First-principles data

In experiments on SnO (P4/nmm), the optical gap is 4.2 eV (nanostructure, 1 layer, electron energy-loss onset). GLLB-SC gives an atomically thin sheet of tin monoxide (space group Pmn2_1, no. 31) (1 layer) a calculated band gap of 4.29 eV. r²SCAN predicts that Cd6S5Te (space group P1, no. 1) has a volume of 26.9 Å³ per atom.